Al5As4Sb (space group I-4m2); HSEsol; calculated smallest direct gap 1.837 eV
Ba2 Bi1 O6 Ta1 (space group Pmm2), lattice fixed to that of Pb2BiTaO6; PBE0@PBE; calculated smallest direct gap 4.004 eV; vs measured: Ba2 Bi1 O6 Ta1 (R-3): band gap 3.2 eV (film, 40 nm, optical absorption)
Ge1 Si1 (space group Pmma), (100) plane strained biaxially by -1.2%; B3LYP (remark: doubtful: the step to a band edge, which was taken from another method's bands, may not hold here); calculated smallest direct gap 1.587 eV
CsCl-type CsBr; GW (G₀W₀@PBE); calculated smallest direct gap 6.391 eV; vs measured: band gap 7.3 eV
N2 O1 Ti2 (space group Cmc21); LDA; calculated smallest direct gap 2.191 eV
hexagonal WO3 (space group P6/mmm), under an applied pressure of 8 GPa; HSE06@PBE; calculated smallest direct gap 3.047 eV; vs measured: WO3 (P21/c) at ambient pressure: smallest direct gap 3.5 eV (direct optical gap, photoelectrochemical)
N8 Si5 Zr1 (space group Pm); HSE06@PBE; calculated smallest direct gap 4.156 eV
Br1 Hg1 (space group I4/mmm); PBEsol+D3(BJ) (remark: doubtful: it relaxed to a cell whose proportions differ from the given one's by over 8%); calculated smallest direct gap 2.125 eV
YAlO3 (space group I4/mcm); B3LYP+D3(BJ)-ATM; calculated smallest direct gap 5.716 eV
Sc6InN7 (space group R-3m), -1% biaxial strain in the (0001) plane; PBEsol (remark: doubtful: the gap is so narrow that the bands may be crossed or inverted); calculated smallest direct gap 0.995 eV
hexagonal diamond Si (space group P63/mmc), [0001] axis strained uniaxially by +1.6%; r2SCAN; calculated smallest direct gap 1.535 eV; vs measured: unstrained Si (diamond, Fd-3m): smallest direct gap 3.4 eV (approximate)
Hg4 S1 Se3 (space group P-43m); PBEsol0; calculated smallest direct gap 0.551 eV